## Ga4SbP3As2 (space group Cm), +2% biaxial strain in the (001) plane
DFT-PBEsol results
volume: 23.2 Å³/atom

## TbPr4Ni2Sb (space group I4/mcm)
DFT-PBE results
formation energy: -0.47 eV/atom

## orthorhombic W2TiVO8 (space group Immm, No. 71), +2.4% (001) biaxial strain
DFT-PBE results
remark: not the ground state; doubtful
magnetic moment: 0.22 μB/atom

## tetragonal Sb2AlP2As (space group I-4m2, No. 119)
DFT-PBE results
formation energy: 0.07 eV/atom

## orthorhombic MnFe2Ni9 (space group Cmmm, No. 65)
revTPSS results
density of states within about 0.4 eV of the Fermi level: 0.691 states/eV per atom
spin polarisation near the Fermi level: -42.23 %
largest spin moment on one atom: 3.370 μB

## orthorhombic W3Re (space group Immm, No. 71), uniaxial strain ∥ [001]: +4.5%, transverse dimensions constant
MACE-MPA-0 (machine-learned potential) results
energy relative to the unstrained cell: 46.19 meV/atom
uniaxial stress, positive in tension: 19.12 GPa

## hexagonal Au4InBi (space group P-6m2, No. 187), P = 8 GPa
WC results
density of states within about 0.2 eV of the Fermi level: 0.346 states/eV per atom

## tetragonal ordered Sn0.5Ge0.5O (space group P4/nmm, No. 129), +4.5% (001) biaxial strain
rev-vdW-DF2 results
calculated band gap: 1.24 eV

## Ti5CN4 (space group C2/m)
GFN1-xTB (tight binding) results
shear modulus (Hill average): 109.1 GPa
Young's modulus (Hill average): 284.2 GPa
Poisson's ratio (Hill average): 0.303
longitudinal speed of sound in a polycrystal: 8.400 km/s
transverse speed of sound in a polycrystal: 4.468 km/s
elastic Debye temperature: 705.7 K
measured: Ti5CN4 (alloy, Fm-3m): Young's modulus = 451 GPa (298 K, sound velocity), Poisson's ratio = 0.212 (298 K, sound velocity)

## Ge2SSe, sheet
DFT (LDA) results
ionization potential: 4.52 eV

## trigonal ordered Ge0.75Si0.25 (space group P3m1, No. 156), +2.4% (0001) biaxial strain
rev-vdW-DF2 results
lowest optical phonon at the zone centre (negative if imaginary): 47.98 cm⁻¹

## orthorhombic V6O7F5 (space group Amm2, No. 38), Amm2 ordering, 43% unlike pairs
PET-OMat-S (machine-learned potential) results
energy relative to the Amm2 order with 62% unlike pairs: -18.33 meV/atom